Calculated properties

monoclinic gallium(III) oxide by GGA-PBEsol -> a 12.28 angstrom, b lattice parameter 3.050 angstrom, c-axis length 5.813 angstrom, density 5.889 g cm⁻³, average nearest-neighbor distance ⟨dNN⟩ 1.868 angstrom, β (conventional cell) 103.7 degrees [experiment: a = 12.21, b = 3.04, c = 5.8 Å (monoclinic beta, on the paper's own axes), density 5.88 g/cm³ (β, X-ray density)]
Ga5InAs6 (P3m1) by r²SCAN -> elastic constant C13 32.50 GPa, elastic constant C33 145.1 GPa, elastic constant C44 37.98 GPa, νH 0.243, Vickers hardness predicted by an empirical model 6.465 GPa, polycrystalline P-wave velocity 4.862 km/s
Ga3AlP4 (Pmm2), +3.38% shear strain between [100] and [010] by GW (G0W0@PBE) -> computed lowest direct bandgap 2.074 eV
cadmium tin nitride (P3m1, #156), lattice parameters set to ZnSnN2 values by LAK -> DOS near EF (about ±0.2 eV) 0.089 states/eV per atom
SnSc2Se4, two-dimensional (2D) nanosheet by rev-vdW-DF2 (remark: doubtful) -> electron affinity 5.74 eV
TaNbRu2Co2 (Imm2, #44), under uniaxial strain of -1% in the [010] direction by r²SCAN -> first-shell Ta bond distance (max.) 3.007 angstrom, ⟨ε⊥⟩ 0.351 %
Ba3Zr2S7 (I4/mmm, #139) by DFT-LDA (remark: doubtful: it includes the strain energy of another functional's geometry) -> E_form -2.04 eV atom⁻¹
Cd4Zn4STe7 (Cm, #8), (100) plane strained biaxially by +2% by GGA-PBE -> volume per atom 32.0 Å³/atom
Sn2BiTaO6 (R-3, #148) by SevenNet-0 (machine-learned potential) -> elastic constant C44 43.81 GPa, νH 0.349, polycrystalline P-wave velocity 3.700 km/s, isotropic aggregate VS 1.780 km/s, θD from elastic constants 240.0 K
θ-TaN (P-6m2), +0.5% biaxial strain in the (0001) plane by GGA-PBEsol -> a 2.941 angstrom, c-axis length 2.868 angstrom, density 15.07 g cm⁻³, average nearest-neighbor distance ⟨dNN⟩ 2.222 angstrom, shortest N–neighbor distance in the first coordination shell 2.222 angstrom, first-shell N bond distance (max.) 2.222 angstrom [experiment: TaN (WC type, P-6m2): a = 2.933, c = 2.864 Å (formed under pressure); unstrained TaN (hexagonal): density 14.36 g/cm³ (X-ray density)]
CaHfAg2Sn4 (P4/mmm, #123), under uniaxial strain of -1% in the [110] direction by RPBE -> DOS near EF (about ±0.2 eV) 0.413 states/eV per atom
PtNi2 (P-3m1, #164) by AM05 -> magnetization M 0.56 Bohr magnetons per atom